Simulation summary

B2 AuZn, at 8 GPa; DFT (r2SCAN); volume: 15 Å³ per atom; vs measured: AuZn (Pm-3m) at ambient pressure: volume 15.58 Å³/atom (diffraction)